First-principles data

- Zr<sub>3</sub>Ge<sub>2</sub>SiN<sub>8</sub> [R3m]: BEEF-vdW D(E) averaged from about 0.4 eV below to about 0.4 eV above E<sub>F</sub> 0.144 states/eV per atom
- Sn5SSe5Te4 [P3m1], +2% biaxial strain in the (0001) plane, other dimensions held: DFT (LDA) D(E) averaged from about 0.4 eV below to about 0.4 eV above E<sub>F</sub> 0.320 states/eV per atom
- Cu2C3S3 [P-1], at 3 GPa: SOGGA D(E) averaged from about 0.4 eV below to about 0.4 eV above E<sub>F</sub> 0.214 states/eV per atom
- Pb2CdSnTe4 [Cccm]: DFT-r2SCAN D(E) averaged from about 0.4 eV below to about 0.4 eV above E<sub>F</sub> 0.073 states/eV per atom, total-energy difference E − E(ordered I4/mmm) -11.87 meV per atom
- orthorhombic MnCoSi [Pnma], +2% uniaxial strain along [010], other dimensions held: DFT-r2SCAN D(E) averaged from about 0.4 eV below to about 0.4 eV above E<sub>F</sub> 0.290 states/eV per atom, spin polarization near E<sub>F</sub> 7.52 %, highest spin moment of any atom 3.466 μ_B, strain energy per atom 3.836 meV per atom, σ<sub>uniaxial</sub> (tensile > 0) 5.304 GPa [expt.: unstrained MnCoSi (Pnma): ordered moment = 2.6 μB (for Mn, at 4.2 K, by neutron diffraction)]
- ordered Al<sub>4.5</sub>In<sub>1.5</sub>N [P-3m1], in the Sc<sub>9</sub>In<sub>3</sub>N<sub>2</sub> lattice: TM D(E) averaged from about 0.4 eV below to about 0.4 eV above E<sub>F</sub> 0.374 states/eV per atom
- CeNiAlSi3 [Cmcm]: DFT-r2SCAN D(E) averaged from about 0.4 eV below to about 0.4 eV above E<sub>F</sub> 0.697 states/eV per atom
- Ir3Co [Imm2], spins parallel: DFT-PBEsol D(E) averaged from about 0.4 eV below to about 0.4 eV above E<sub>F</sub> 1.151 states/eV per atom, spin polarization near E<sub>F</sub> -0.67 %, highest spin moment of any atom 1.738 μ_B
- CrMoMn<sub>2</sub>Rh<sub>12</sub> [I4/mmm]: v2-sregTM D(E) averaged from about 0.4 eV below to about 0.4 eV above E<sub>F</sub> 1.000 states/eV per atom, spin polarization near E<sub>F</sub> 26.96 %, highest spin moment of any atom 3.447 μ_B
- IrGa4Al [I4/mcm]: DFT-r2SCAN (remark: doubtful: the average over energy may be far from the value at the Fermi level itself, and can even change the other way) D(E) averaged from about 0.4 eV below to about 0.4 eV above E<sub>F</sub> 0.339 states/eV per atom
- VWMoPd [I4mm]: DFT-r2SCAN D(E) averaged from about 0.4 eV below to about 0.4 eV above E<sub>F</sub> 0.670 states/eV per atom
- InSnBi [Pnma]: DFT-HSE06 D(E) averaged from about 0.4 eV below to about 0.4 eV above E<sub>F</sub> 0.471 states/eV per atom
- HfVCo<sub>2</sub>B<sub>6</sub> [C2/m]: DFT-PBEsol D(E) averaged from about 0.4 eV below to about 0.4 eV above E<sub>F</sub> 0.318 states/eV per atom
- GaBiTe<sub>2</sub> [P-1]: DFT-r2SCAN D(E) averaged from about 0.4 eV below to about 0.4 eV above E<sub>F</sub> 0.318 states/eV per atom
- La<sub>2</sub>SbSe [Fd-3m], (001) biaxial strain, ε<sub>∥</sub> = +2.4%, ε<sub>⊥</sub> = 0: OFR2 (remark: doubtful: differences from other cells or methods may come from unequal k-meshes, smearings or other settings) D(E) averaged from about 0.4 eV below to about 0.4 eV above E<sub>F</sub> 0.511 states/eV per atom
- Zr<sub>4</sub>TaGe<sub>3</sub> [I4/mcm]: r2SCAN+SOC D(E) averaged from about 0.4 eV below to about 0.4 eV above E<sub>F</sub> 0.605 states/eV per atom